Computed values

Formula  Symmetry  Case  Theory  Remark  Calculated smallest direct gap [eV]  measured
GaAl3N4  P3m1  -1.2% uniaxial strain along [0001]  DFT (PBEsol)  -  3.407  Al0.75Ga0.25N (alloy, wurtzite, P63mc): band gap 5.25 eV (film, 300 K, deep-UV photoluminescence)
cesium iodide (CsI2)  C2/m, monoclinic  (100) biaxial strain, ε = -2%  r2SCAN meta-GGA  -  1.857  -
wurtzite beryllium selenide  P63mc, hexagonal  (11-20) biaxial strain, ε = +3%  HSE06 hybrid DFT  -  4.631  unstrained BeSe (zincblende, F-43m): smallest direct gap 5.5 eV (direct gap at zone centre)
Ba2NI  R-3m, rhombohedral  -  DFT (PBEsol)  -  0.964  -
CdSiF6  Fm-3m, cubic  pressure: 16 GPa  HSE06 hybrid DFT  -  8.692  -
Zn4Te3O  P-43m  -  HSE06 hybrid DFT  doubtful  0.575  -
Ga2S2BrI  Pmm2, orthorhombic  -  r2SCAN0  -  2.686  -
Sr6Se3TeS2  C2/m, monoclinic  -  WC  -  2.037  -